Q: What does r2SCAN+U give for Mg₂Co₃O₈ (magnesium cobalt oxide) (P1̄, no. 2)?
A: The largest spin moment within a sphere is 0.90 μB.

Q: What does r2SCAN+U give for Li2FeO3 (C2/m)?
A: The largest spin moment within a sphere is 3.24 μB.

In the lab, Co3TeO6 (R3) shows an ordered moment of 2.87 μB (for Co, 1.5 K, neutron powder diffraction).
Task: estimate the r2SCAN+U result for Co3TeO6 (C2/c).
Answer: largest spin moment within a sphere 2.59 μB and best other order less best altermagnet -2.1 meV per magnetic atom

Q: What does r2SCAN+U give for Ra₃VO₅ (radium vanadium oxide) (I4/mcm, no. 140)?
A: The largest spin moment within a sphere is 0.72 μB.